* monoclinic magnesium metavanadate [C2/m], neutral Mg_V, 27-atom host supercell, chemical potentials taken from the elemental phases: r²SCAN formation energy 4.99 eV
* AlSb [Cmc21], neutral Sb vacancy, under +1.2% of biaxial strain in the (11-20) plane, 32-atom cell: GGA-PBEsol net spin moment of the cell 0.977 μB, largest spin moment on one atom 0.450 μB
* InGa3O6 [Cm], neutral Ga vacancy (site 1 of 3), 30-atom cell, from the pure elements: SevenNet-l3i5 (machine-learned potential) formation energy 8.66 eV
* orthorhombic SnGeSi [Imm2], (100) surface plane, H-terminated 4.1 Å slab: r²SCAN ionization energy 5.06 eV
* Ag3As [P63/mmc], neutral As interstitial, 24-atom cell: GGA-PBE density of states within about 0.4 eV of the Fermi level 0.323 states/eV per atom
* LaSO [Cmce], (110) surface, 8.0 Å film: GGA-PBEsol ionization energy 3.65 eV
* B2 FeRh [Pm-3m]: GGA-PBEsol (remark: doubtful) density of states within about 0.4 eV of the Fermi level 1.036 states/eV per atom
* monoclinic AsPTe3 [C2/m], 2D slab, 1 ML: PBE+D3(BJ) (remark: doubtful) cleavage energy 0.57 J/m2
* tetragonal AgCuIn2S4 [I-4], (100) surface plane, d_slab = 11.2 Å: GGA-PBEsol surface energy 0.81 J/m2
* orthorhombic TiMo2CrB4 [Amm2]: GGA-PBE density of states within about 0.4 eV of the Fermi level 0.517 states/eV per atom, spin polarisation near the Fermi level 9.66 %, largest spin moment on one atom 0.418 μB
* trigonal Mg3SSe2 [P3m1], (11-20) surface plane, d_slab = 8.3 Å: HSE06@PBE ionization energy 6.91 eV
* orthorhombic MgSiN2 [Pna21], (010) surface, 6.5 Å film: GGA-PBE mean distance to the nearest neighbour 1.781 Å, distance between the film's outermost nuclei 5.295 Å, shortest distance between two atoms 1.649 Å
* trigonal ordered AlP0.5As0.5 [P-3m1]: GGA-PBE lattice constant a 3.692 Å, lattice constant c 23.56 Å
* rhombohedral indium monosulfide [R3m]: revPBE+D3 calculated band gap 0.87 eV; vs lab value: InS (Pnnm): band gap 1.9 eV (single crystal, 300 K, optical measurements)
* chalcopyrite LiInTe2 [I-42d], (110) surface, 4.6 Å film: GGA-PBE surface energy 0.19 J/m2
* monoclinic SnPtS2Se2 [P2/m], 2D slab, layer count 2: DFT-LDA ionization energy 5.76 eV
* hexagonal Li2AgP [P6_3/mmc], (0001) surface plane, d_slab = 7.7 Å: GGA-PBEsol density of states within about 0.2 eV of the Fermi level 0.082 states/eV per atom
* monoclinic AgAlSb4O12 [P2/m]: GGA-PBEsol (remark: doubtful) density of states within about 0.4 eV of the Fermi level 0.066 states/eV per atom
* YScIn2Al2N6 [Pm]: GGA-PBEsol energy of mixing from ScInAlN3 and YInAlN3 in the P3m1 structure 9.588 meV/atom
* Ge3Si3N8 [R-3m], Sb substituting for Si (6-fold site), 1 in 6: GGA-PBE (remark: doubtful: it includes the strain energy of another functional's geometry) substitution energy 5.38 eV
* GeBiSbTe4 [R3m]: rev-vdW-DF2 elastic constant C13 22.61 GPa, elastic constant C33 42.19 GPa, elastic constant C44 28.28 GPa
* monoclinic NaMgBO3 [C2/c]: HSEsol calculated widest gap near the Fermi level 5.536 eV, calculated gap between filled and empty levels 5.536 eV
* hexagonal Ti4InC2Sb [P-6m2], (11-20) surface plane, d_slab = 4.8 Å: DFT-LDA calculated band gap 0.00 eV
* Bi5SbTe3Se6, 2D slab: GGA-PBEsol (remark: doubtful) ionization energy 5.38 eV